According to GFN1-xTB (tight binding), hexagonal-diamond Ge (P63/mmc) (+2% uniaxial strain along [1-100], other dimensions held) has a minimum optical phonon frequency ω_min at the Γ point (imaginary modes negative) of 50.61 cm⁻¹.
In experiments on Si (Fd-3m), the volume is 20.02 Å³/atom (298 K, diffraction). At the DFT-r2SCAN level, silicon (C2/m) shows a cell volume per atom of 21 Å3/atom.
At the PET-OMat-S (machine-learned potential) level, Hf2PdN (R-3m) shows a G_VRH of 66.78 GPa, a Young's modulus (Voigt–Reuss–Hill average) of 177.2 GPa, an elastic tensor component C11 of 282.5 GPa, an elastic tensor component C12 of 105.7 GPa, an elastic tensor component C13 of 112.5 GPa and an elastic tensor component C33 of 311.6 GPa.
At the BLYP level, Mg2SiGeSe6 (R3) shows a cell volume per atom of 24 Å3/atom.
According to DFT-r2SCAN, BaLaZr2O5 (P4/mmm) (on the lattice of BaLaTi2O5) has a theoretical band gap of 0.0 eV.
According to DFT-PBEsol, L12 Cu3Ag has a formation enthalpy of 0.1 eV atom⁻¹.
At the rigid-ion Morse (force field) level, ScMg3AlO6 (R3m) shows an elastic tensor component C44 of 43.99 GPa, a Hill-averaged Poisson ratio of 0.356, a longitudinal sound velocity vl (polycrystalline) of 8.372 km/s, a transverse acoustic velocity vT in polycrystalline form of 3.962 km/s and a θD^el of 592.7 K.
At the OFR2 level, TiPtCu2 (I4/mmm) shows a cell volume per atom of 13 Å3/atom.
According to DFT-PBEsol, Ti2AlC (R3m) has a bulk resistivity × MFP, basal plane of 13.17 10⁻¹⁶ Ω m², a product of resistivity and electron mean free path along the c direction of 89.15 10⁻¹⁶ Ω m² and an energy per atom referenced to the P63/mmc structure of 21.71 meV per atom.
At the DFT-r2SCAN level, CaMn2NP (Cmcm) shows a net magnetic moment μ of 1.1 μB/atom.
According to DFT-r2SCAN, Sc2O (P63mc) has a DOS within ~0.2 eV of EF of 0.872 states/eV per atom.
According to DFT-r2SCAN, SnSTe (I212121) (-3% uniaxial strain along [100]) has an E_strained − E_unstrained of 1.757 meV per atom and a uniaxial tensile stress (negative in compression) of -0.530 GPa.
According to DFT-r2SCAN, KLiCdTe2 (P3m1) has a conduction-band effective mass of 0.16 m_e.
According to WC, cadmium oxide (Fm-3m) has a DOS within ~0.2 eV of EF of 0.237 states/eV per atom and a mean Fermi velocity ⟨vF⟩ of 2.338 10⁵ m/s.
According to HSE06+D3(BJ), HfTeSe (C2/m) (at 2 GPa) has a cell volume per atom of 25 Å3/atom.
At the DFT-r2SCAN level, Rb2ZnGeS4 (I-42m) shows a theoretical band gap of 3.0 eV.
According to vdW-DF-cx, anti-Ruddlesden–Popper Ca4Bi2O has a cell volume per atom of 26 Å3/atom.
According to rSCAN, Ag2CdSiSe4 (I-42m) (remark: doubtful: it includes the strain energy of another functional's geometry) has a formation enthalpy of -0.4 eV atom⁻¹.
When MgB2 (P6/mmm) is measured, a = 3.086, c = 3.522 Å (hexagonal) and the density is 2.57 g/cm³ (hexagonal, 298 K). According to DFT-r2SCAN, hexagonal magnesium diboride has a unit-cell parameter a of 3.069 angstrom, a lattice parameter c of 3.497 angstrom, a density of 2.673 g cm⁻³, a mean NN distance of 2.011 angstrom and an average distance from Mg to its 12 nearest neighbors of 2.490 angstrom.
At the rVV10 level, BaSb2O4 (R-3m) shows a formation enthalpy of -1.8 eV atom⁻¹.
According to RPA@r²SCAN, HfGeN2O (I4mm) has a formation enthalpy of -1.2 eV atom⁻¹.
According to r²SCAN+D4, MgCdZnSe2S (C2) has a hole effective mass (harmonic mean over directions) of 0.426 m_e.
At the DFT (LDA) level, MgHgZn2S4 (R3m) shows a hole effective mass (harmonic mean over directions) of 0.408 m_e.
At the DFT-HSE06 level, Ca2Ag2Al (Immm) (remark: without LO-TO splitting) shows a highest-frequency Γ mode without LO–TO splitting of 247 cm⁻¹.